Within HSE06 hybrid DFT, RbPN2 (Fd-3m, No. 227) is found to have a ΔE_f of -0.50 eV per atom.
Sc6Sn2SiTe3 (C2/m, No. 12) (under an applied pressure of 0.5 GPa) was studied in DFT (PBEsol), where its DOS near E_F (about ±0.4 eV) equals 0.344 states/eV per atom.
Within SCAN+rVV10, Ga2At3 (I4_1/amd, No. 141) (under biaxial strain of -1.5% in the (110) plane) is found to have a calculated energy gap of 0.00 eV.
Within DFT (PBEsol), BaIrZn3 (I4mm, No. 107) is found to have a bulk elastic modulus of 46 GPa.
Ge2SnS2Te (Cm, No. 8) was studied in PET-OMAD-S (machine-learned potential), where its V/N equals 23.0 Å³ per atom.
BaMnGe (P4/nmm, No. 129) (under biaxial strain of -3% in the (100) plane) was studied in r2SCAN meta-GGA, where its DOS near E_F (about ±0.2 eV) equals 0.572 states/eV per atom, its DOS spin polarization near E_F equals 0.32 %, its maximum atom-resolved spin moment equals 4.105 Bohr magnetons, its E_strained − E_unstrained equals 9.509 meV per atom and its direction-averaged in-plane stress σ_ip (positive for tension) equals -1.685 GPa. Measurements on unstrained BaMnGe (P4/nmm) find an ordered moment of 3.7 μB (powder, for Mn, neutron diffraction).
Within PET-OMat-S (machine-learned potential), MgMnCo2 (P4/mmm, No. 123) (under biaxial strain of -1.5% in the (001) plane) (remark: without LO-TO splitting) is found to have a highest optical phonon frequency at Γ of 304 cm^-1.
Zn3S2Se (R3m, No. 160) was studied in optPBE-vdW, where its V/N equals 21.6 Å³ per atom.
Pb2Sn2Se2STe (Cm, No. 8) (+3% equibiaxial strain in (001), other strain components zero) was studied in PET-OMat-S (machine-learned potential) (remark: without LO-TO splitting), where its highest optical phonon frequency at Γ equals 162 cm^-1.
Sc2Zn3Al (Cm) was studied in DFT (PBEsol), where its ΔE_f equals -0.41 eV per atom.
Nb3Pd (Pm-3n, No. 223) (keeping the V3Pd lattice) was studied in optPBE-vdW, where its DOS near E_F (about ±0.2 eV) equals 0.957 states/eV per atom.
Within DFT (PBEsol), Al6PAs2Sb3 (P3m1, No. 156) (under biaxial strain of -1.5% in the (0001) plane) is found to have a V/N of 25.0 Å³ per atom.
TaPtCuZn (F-43m, No. 216) was studied in HSE06 hybrid DFT, where its wavenumber of the lowest-lying optical phonon at the Brillouin zone centre (negative if imaginary) equals 118.6 cm^-1.
Within r2SCAN+rVV10, WTiMo2Te8 (Pmm2, No. 25) is found to have a V/N of 26.0 Å³ per atom.
Zn3CdIn2P2N8 (P1, No. 1) was studied in r2SCAN meta-GGA, where its ε_s equals 11.1.
Within SevenNet-0 (machine-learned potential), KNaAl2Si2 (P4mm, No. 99) is found to have a Voigt–Reuss–Hill shear modulus of 12.98 GPa, an aggregate Young's modulus Y (VRH) of 32.52 GPa, an elastic stiffness constant C11 of 55.27 GPa, an elastic stiffness constant C12 of 16.58 GPa, an elastic stiffness constant C13 of 14.70 GPa and an elastic stiffness constant C33 of 20.18 GPa.